Computed values

We ran PBE+SOC on MnAu (Pm-3m) (remark: not the ground state) and found that its calculated energy band gap is 0.00 eV. In experiments on MnAu (phase not stated), the band gap is 0 eV (metallic, no gap). We ran PBEsol on α-cristobalite GaPO₄ (+1.6% strain applied along the [010] axis) and found that its cell length a is 6.968 Å, its lattice parameter b is 7.142 Å, its c-axis lattice parameter is 6.944 Å, its ρ is 3.166 g cm⁻³, its mean distance to the closest neighbouring atom is 1.589 Å and its shortest P–X distance (X in the first shell) is 1.541 Å. When GaPO4 (C2221) is measured, a = 6.988, b = 6.962, c = 6.877 Å (powder, diffraction, on the paper's own axes). When unstrained GaPO4 (orthorhombic (pseudotetragonal), C2221) is measured, the density is 3.26 g/cm³ (metastable modification, X-ray density). When ordered LiAl₀.₂₅Ga₀.₇₅O₂ (P1) (under biaxial strain of -1.2% in the (001) plane) is calculated with PBEsol, the energy relative to the unstrained structure is 1.750 meV per atom and the half-trace of the in-plane stress tensor (compression negative) is -1.915 GPa. When Sr₂MgWO₆ (I4/m) (under biaxial strain of -3.6% in the (001) plane) is calculated with PBE (remark: without LO-TO splitting), the maximum zone-center phonon frequency (no LO-TO splitting) is 849 cm^-1. Experiment gives unstrained Sr2MgWO6 (I4/m) a highest zone-centre phonon of 857 cm⁻¹ (powder, Raman). When In2PCl (R-3m) is calculated with PET-OMAD-S (machine-learned potential), the volume is 23.9 Å^3/atom. We ran LDA on PdPt₃ (R-3m) and found that its density of states within about 0.2 eV of the Fermi energy is 1.801 states/eV per atom and its mean carrier speed at the Fermi energy is 3.716 10⁵ m/s. We ran PBEsol on WC-type MoN and found that its lowest zone-centre optic mode frequency (negative when imaginary) is 506.2 cm^-1. We ran PBEsol on NbMoN₂ (P-3m1) (ordering with P-3m1 symmetry, 62% of pairs unlike) (remark: doubtful: it includes the strain energy of another functional's geometry) and found that its total energy with respect to the P-3m1 configuration with 25% unlike-atom pairs is -12.05 meV per atom.